According to DFT (r2SCAN), CaO5Sc2Sr in Pnma has a cell volume per atom of 13.1 Å3/atom. At the DFT (r2SCAN) level, Ge5Nb3 in P31 shows a cell volume per atom of 16.4 Å3/atom. At the DFT (r2SCAN) level, OSe4SnSr3 in Pnma shows a cell volume per atom of 27.7 Å3/atom. According to DFT (r2SCAN), Co2Mo2Si2Zr3 in P4/nmm has a cell volume per atom of 16.4 Å3/atom. According to r2SCAN+U, Cu3Li5Mn4O12 in C2/m has a cell volume per atom of 9.2 Å3/atom. At the r2SCAN+rVV10 level, KO6UV in P21/c shows a cell volume per atom of 15.3 Å3/atom. In experiments on KO6UV (P21/c), the volume is 15.65 Å³/atom (diffraction). At the r2SCAN+U+rVV10 level, Br2Fe2S in Cmcm shows a cell volume per atom of 26.2 Å3/atom. At the DFT (r2SCAN) level, H2Li2P2Zn3 in P3m1 shows a cell volume per atom of 17.3 Å3/atom.